First-principles data

AlBNP in P3m1 (+1.6% biaxial strain in the (0001) plane) was studied in DFT (PBEsol), where its volume equals 12 Å³/atom.
zinc-blende GaAs (-3% biaxial strain in the (111) plane) was studied in GW (G0W0 from LDA), where its calculated band gap equals 1.1 eV. When unstrained GaAs (F-43m) is measured, the band gap is 1.35 eV (direct).
Within DFT (r2SCAN), RuAl$_{2}$ in P4/mmm is found to have a volume of 17 Å³/atom.
Within DFT (PBEsol), NaNCO in R3m (-2% biaxial strain in the (11-20) plane) is found to have an energy relative to the unstrained cell of 2.717 meV/atom and a mean in-plane stress, positive in tension of -1.377 GPa.
YZrB$_{4}$ in Pmmm was studied in DFT (PBEsol), where its density equals 5.670 g/cm³, its mean distance to the nearest neighbour equals 2.080 Å, its mean distance from Y to its 12 nearest neighbours equals 2.624 Å and its mean distance from Zr to its 12 nearest neighbours equals 2.584 Å.
2H-SnS$_{2}$ in P-3m1 (at 3 GPa) was studied in PBE+D3(BJ), where its shear modulus (Hill average) equals 31.44 GPa, its Young's modulus (Hill average) equals 80.17 GPa, its elastic constant C11 equals 147.5 GPa, its elastic constant C12 equals 45.27 GPa and its elastic constant C13 equals 34.29 GPa.
Within PW91, Ti$_{2}$NbC$_{2}$N in I4mm is found to have a density of states within about 0.2 eV of the Fermi level of 0.352 states/eV per atom.
Within Stillinger-Weber (force field), wurtzite ZnS is found to have a shear modulus (Hill average) of 22.25 GPa, a Young's modulus (Hill average) of 61.06 GPa, an elastic constant C11 of 111.1 GPa, an elastic constant C12 of 64.84 GPa, an elastic constant C13 of 63.22 GPa and an elastic constant C33 of 111.7 GPa. As measured, it has a shear modulus of 33.3 GPa (single crystal), a Young's modulus of 87.3 GPa (single crystal), a C11 of 131.2 GPa, a C12 of 59 GPa (single crystal, ultrasonic), a C13 of 45 GPa (single crystal, ultrasonic) and a C33 of 138 GPa (single crystal, ultrasonic).
Within HSE06@PBE, beta-Li$_{3}$Sb (+0.8% uniaxial strain along [110]) is found to have a calculated smallest direct gap of 3.141 eV. In experiments on Li3Sb (Fm-3m), the smallest direct gap is 3.1 eV (film, optical).
stishovite (SiO2) in P42/mnm (at 7.5 GPa) was studied in GW (G0W0 from PBE), where its calculated smallest direct gap equals 8.384 eV. When SiO2 (P42/mnm) at ambient pressure is measured, the optical gap is 8.75 eV (single crystal, 290 K, optical absorption threshold).
CsRb$_{3}$I$_{4}$ in Pm-3m was studied in DFT (PBEsol), where its volume equals 51 Å³/atom.
Within DFT (PBEsol), K$_{2}$S in Fm-3m (remark: without LO-TO splitting) is found to have a highest zone-center phonon frequency of 166 cm-1.